DFT results

Crystal & Space group & Case & observed & Functional & Result \\
\hline
TaTcSi & Pnma & - & - & DFT-PBE & density 11.17 g/cm^3; energy above the convex hull of competing phases 105 meV atom⁻¹; cohesive energy per atom 7.04 eV atom⁻¹; electronic density of states at the Fermi level N(E$_{F}$) 0.74 per eV per atom \\
tetragonal BaAgTeF & P4/nmm, no. 129 & - & - & DFT-r2SCAN & calculated minimum direct band gap 2.06 eV \\
monoclinic FeLi$_{3}$O$_{4}$ & C2/c, no. 15 & - & - & r2SCAN+U & net magnetization 0.0 Bohr magnetons per atom \\
monoclinic AgK$_{2}$F$_{6}$ & C2/m, no. 12 & - & - & DFT-r2SCAN & density 3.72 g/cm^3; energy above the convex hull of competing phases -52 meV atom⁻¹; cohesive energy per atom 3.11 eV atom⁻¹ \\
RbNa3Th2F12 & P3 & - & - & DFT-r2SCAN & average volume per atom 15 Å^3/atom \\
tetragonal AlNaSe$_{2}$ & I4/mcm, no. 140 & - & - & DFT-HSE06 & calculated minimum direct band gap 3.61 eV \\
Ti3AuN & Pm-3m & - & - & DFT-PBEsol & density 8.62 g/cm^3; electronic density of states at the Fermi level N(E$_{F}$) 1.16 per eV per atom \\
beta-SO$_{3}$ & - & - & volume = 13.78 Å³/atom (diffraction) & r2SCAN+rVV10 & average volume per atom 13 Å^3/atom \\
orthorhombic NiLu$_{2}$BaO$_{5}$ & Immm, no. 71 & - & NiLu2BaO5 (Pnma): volume = 13.13 Å³/atom (diffraction) & DFT-r2SCAN & average volume per atom 13 Å^3/atom \\
tetragonal CrMnNaTe$_{2}$ & P$\bar{4}$m2, no. 115 & - & - & DFT-r2SCAN & E$_{f}$ -0.6 eV atom⁻¹ \\
monoclinic Zr$_{4}$NiS$_{8}$ & C2/m, no. 12 & j: 0.2, double counting: fixed, kelvin: 600 & - & PBEsol+DMFT at 600 K with J = 0.2 eV and a fixed double counting & magnetic-ion character at the poorer band edge in DMFT, set to 0 if gapless or if a wide band determines the gap 0.0 % \\
orthorhombic Ti$_{2}$ThSi$_{2}$C & Pmmn, no. 59 & - & - & DFT-r2SCAN & density 6.26 g/cm^3; energy above the convex hull of competing phases 474 meV atom⁻¹; cohesive energy per atom 5.76 eV atom⁻¹; electronic density of states at the Fermi level N(E$_{F}$) 0.67 per eV per atom \\
cubic CrO$_{2}$H & P2$_{1}$3, no. 198 & - & CrO2H (Pmn21): volume = 7.82 Å³/atom (diffraction) & r2SCAN+rVV10 & average volume per atom 7 Å^3/atom \\
monoclinic Be$_{2}$LiBO$_{4}$ & Pc, no. 7 & - & - & DFT-HSE06 & calculated minimum direct band gap 9.29 eV \\
rhombohedral V$_{3}$Mn$_{3}$Ni$_{2}$O$_{12}$ & R3, no. 146 & - & - & r2SCAN+rVV10 & net magnetization 0.6 Bohr magnetons per atom \\
orthorhombic CoHfH$_{3}$ & Cmcm, no. 63 & - & - & DFT-PBE & E$_{f}$ -0.4 eV atom⁻¹ \\
tetragonal VLiCs$_{2}$F$_{6}$ & I4/mmm, no. 139 & - & - & r2SCAN+rVV10 & E$_{f}$ -3.2 eV atom⁻¹ \\
orthorhombic ReNbO$_{4}$Cl$_{4}$ & Amm2, no. 38 & - & - & r2SCAN+rVV10 & net magnetization 0.0 Bohr magnetons per atom \\
trigonal MnK$_{4}$O$_{4}$I & P3m1, no. 156 & - & - & DFT-r2SCAN & average volume per atom 23 Å^3/atom \\
tetragonal BiAcBa$_{2}$O$_{6}$ & I4/m, no. 87 & - & - & DFT-r2SCAN & E$_{f}$ -2.5 eV atom⁻¹ \\
monoclinic MoFe$_{2}$O$_{6}$ & C2, no. 5 & - & - & r2SCAN+U & density 3.19 g/cm^3; energy above the convex hull of competing phases 121 meV atom⁻¹ \\
hexagonal FeMg$_{3}$Y$_{3}$Sb$_{2}$ & P$\bar{6}$2m, no. 189 & - & - & DFT-PBE & net magnetization 0.0 Bohr magnetons per atom \\
orthorhombic Li$_{3}$PS$_{4}$ & Cmc2$_{1}$, no. 36 & - & - & DFT-HSE06 & calculated bandgap 3.8 eV \\
monoclinic ordered Sn$_{0.5}$Ge$_{0.5}$Se & P2$_{1}$/m, no. 11 & - & - & DFT-HSE06 & calculated bandgap 1.1 eV \\